First-principles data

formula	space group	case	theory	remark	result	experimental value
In2PAs	P-4m2	+2.4% shear strain between [110] and [001]	PET-OMAD-S (machine-learned potential)	-	energy relative to the unstrained cell 1.865 meV/atom; shear stress 0.912 GPa	-
Cs3AuSe	P63/mmc	on the lattice of Cs3AuS	rSCAN	-	hole mass (harmonic mean over directions) 2.094 m_e	-
Ba2ZrSnO6	P4/mmm	at 6 GPa	PBE	-	lattice constant a 5.864 Å; lattice constant c 4.176 Å; density 6.713 g/cm³; mean distance to the nearest neighbour 2.245 Å; shortest distance from Sn to its first shell of neighbours 2.065 Å; longest distance from Sn to its first shell of neighbours 2.088 Å	-
NbSi2Zr	P21/m, No. 11	-	PBE	doubtful: it includes the strain energy of another functional's geometry	energy of formation -0.7 eV/atom	-
24R-SiC	R3m	-0.5% biaxial strain in the (0001) plane	PBEsol	-	volume 10 Å³/atom	unstrained SiC (24-layer polytype, R3m): volume 10.37 Å³/atom (diffraction)
Si2Sn	P3m1, No. 156	-	MACE-MPA-0 (machine-learned potential)	-	volume 25 Å³/atom	-
orthorhombic osmium diboride	-	external pressure of 12 GPa	SCAN	-	density of states within about 0.2 eV of the Fermi level 0.178 states/eV per atom	-
HfSe4Ti	Cmmm, No. 65	+1.5% uniaxial strain parallel to [100]	LAK	doubtful: the gap is so narrow that the bands may be crossed or inverted	calculated smallest direct gap 0.078 eV	-